Simulation summary

Within hybrid DFT (HSE06), Ag<sub>3</sub>Br<sub>2</sub>Cl<sub>3</sub> in Cm (remark: doubtful: it includes the strain energy of another functional's geometry) is found to have a formation energy of -0.37 eV per atom.
Within DFT (r2SCAN), the (11-20) face of TiAuAl in P-6m2 (10.9 Å thick film) is found to have a density of states within about 0.2 eV of the Fermi level of 0.961 states/eV per atom.
The Au<sub>Cu</sub> defect in Mg<sub>2</sub>NiCu in Fm-3m (substituted fraction x = 1/8) was studied in LAK, where its density of states within about 0.4 eV of the Fermi level equals 0.442 states/eV per atom.
Within r2SCAN+SOC, the (110) face of TiRh<sub>2</sub>Al<sub>3</sub> in P4/mmm (6.2 Å thick film) is found to have a work function of 4.50 eV.
Within DFT (r2SCAN), the (101) face of ZrCr<sub>2</sub>Al<sub>4</sub> in I4/mmm (7.9 Å thick film) is found to have a density of states within about 0.2 eV of the Fermi level of 0.544 states/eV per atom.
Within optB88-vdW, the V<sub>N</sub>[0] defect (next to 2 N, 3 Ti and 3 Zr) in ordered Hf<sub>0.25</sub>Zr<sub>0.5</sub>Ti<sub>0.25</sub>N in P3m1 (simulation box of 32 atoms) is found to have a density of states within about 0.4 eV of the Fermi level of 0.358 states/eV per atom.
Cd substituting for Sb in α-Cs3Sb2Cl9 in P-3m1 (16.7% Cd) was studied in hybrid DFT (HSE06) (remark: doubtful: the k-mesh, or the interpolation on it, may be too coarse), where its calculated widest gap near the Fermi level equals 3.120 eV. Experimentally, undoped Cs3Sb2Cl9 (P-3m1) has an optical gap of 2.96 eV (powder, absorption edge).
Within DFT (r2SCAN), a neutral Cu-on-Co antisite in Nb2Co3Cu in R-3m (24-atom cell) is found to have a mean outward shift of the defect site's first shell of neighbours of 0.007 Å and a largest shift of a host atom of 0.047 Å.
Within MACE-MPA-0 (machine-learned potential), SrPdO<sub>3</sub> in Cmcm is found to have an elastic Debye temperature of 420.2 K.
The O<sub>C</sub> defect (site 1 of 4) in ordered Ta<sub>0.625</sub>Nb<sub>0.375</sub>C in R-3m (dopant: O, 12.5%) was studied in rSCAN, where its density of states within about 0.4 eV of the Fermi level equals 0.336 states/eV per atom.
ordered Ca<sub>3</sub>Sn<sub>0.25</sub>Si<sub>0.75</sub>O in Im-3m was studied in DFT (r2SCAN), where its formation energy equals -1.68 eV per atom.
The B<sub>C</sub> defect (site 4 of 4) in ordered Ta<sub>0.875</sub>Nb<sub>0.125</sub>C in P2/m (substituted fraction x = 1/16) was studied in r2SCAN+SOC, where its density of states within about 0.4 eV of the Fermi level equals 0.305 states/eV per atom.
Within DFT-PBEsol, the Sn<sub>Mg</sub> defect in Mg<sub>6</sub>Si<sub>2</sub>N in Fm-3m (substituted fraction x = 1/48) is found to have a density of states within about 0.4 eV of the Fermi level of 0.315 states/eV per atom.
Within DFT (r2SCAN), the Ag<sub>Ti</sub> defect in anti-CdI2-type Ti<sub>2</sub>O (substituted fraction x = 1/18) is found to have a lattice constant a of 2.962 Å, a lattice constant c of 4.869 Å, a mean distance from the doped site to its 3 nearest neighbours of 2.506 Å and a change in volume per atom of 1.331 %.
Within DFT (LDA), the (100) face of Rb<sub>3</sub>O<sub>4</sub>F in I4/mmm (10.1 Å thick film) is found to have a work function of 3.84 eV.
ordered Ca<sub>3</sub>Sn<sub>0.5</sub>Si<sub>0.25</sub>Ge<sub>0.25</sub>O in Pmm2 was studied in hybrid DFT (HSE06), where its density equals 3.369 g/cm³, its mean distance to the nearest neighbour equals 2.573 Å, its lattice constant a equals 4.774 Å, its lattice constant b equals 6.755 Å, its lattice constant c equals 13.49 Å and its mean distance from Ge to its 12 nearest neighbours equals 3.356 Å.
RbK2IrH6 in Fm-3m was studied in hybrid DFT (HSE06), where its calculated widest gap near the Fermi level equals 4.692 eV and its calculated gap between filled and empty levels equals 4.692 eV.
Within DFT (LDA), the (100) face of Mg<sub>2</sub>LaSnGe in I4mm (6.6 Å thick film) (remark: doubtful) is found to have a density of states within about 0.2 eV of the Fermi level of 0.810 states/eV per atom.
Within DFT-PBEsol, the (100) face of CuMnBiSe<sub>3</sub> in P2<sub>1</sub>/m (15.1 Å thick film) (remark: not the ground state) is found to have a surface energy of 0.26 J/m².
Within DFT (LDA), NiGaAlO<sub>4</sub> in Imma (remark: not the ground state) is found to have a calculated widest gap near the Fermi level of 0.649 eV and a calculated gap between filled and empty levels of 0.649 eV.
ordered K<sub>1.5</sub>Na<sub>0.5</sub>AgAs in Pm was studied in hybrid DFT (HSE06), where its calculated widest gap near the Fermi level equals 1.425 eV and its calculated gap between filled and empty levels equals 1.425 eV.
ordered Hf<sub>0.75</sub>Ti<sub>0.25</sub>Te<sub>2</sub> in R-3m was studied in rVV10, where its bulk modulus equals 28 GPa.
Within HISS, a (001) film of Sc<sub>2</sub>ZrN<sub>3</sub> (~10 Å slab cut parallel to the {110} planes of the cubic parent structure) is found to have a work function of 2.14 eV.
Ge substituting for Se (site 2 of 2) in NbSe2 in P63/mmc (1 in 32) was studied in r2SCAN+D3(BJ), where its lattice constant a equals 3.464 Å, its lattice constant c equals 24.72 Å, its mean distance from the doped site to its 3 nearest neighbours equals 2.705 Å and its change in volume per atom equals -1.495 %.